{"compound": "Cu3Au-type VIr₃", "method": "DFT (PBE)", "net spin moment [μ_B/atom]": 0.00}
{"compound": "VCr", "space_group": "Pm-3m", "method": "DFT (r2SCAN)", "net spin moment [μ_B/atom]": 0.35}
{"compound": "ZnBeTe₂", "space_group": "Pmn2₁", "method": "r2SCAN+rVV10", "calculated band gap [eV]": 2.20}
{"compound": "(210) alpha-polonium surface", "method": "r2SCAN+rVV10", "electron work function [eV]": 4.49}
{"compound": "La₂Cu₂In", "space_group": "P4/mbm", "experimental value": "volume 24.39 Å³/atom (diffraction)", "method": "DFT (r2SCAN)", "volume per atom [Å³ per atom]": 24.3}
{"compound": "(103) BaMg₂Pt₂ surface", "space_group": "I4/mmm", "method": "DFT (r2SCAN)", "electron work function [eV]": 3.11}
{"compound": "MgI₂ (magnesium diiodide)", "space_group": "P4₂/nmc", "system": "(001) surface", "method": "r2SCAN+rVV10", "surface formation energy [J/m2]": 0.09}
{"compound": "LiInW₂O₈ (lithium indium double tungstate)", "space_group": "C2/c", "method": "DFT (r2SCAN)", "E_form [eV/atom]": -2.29}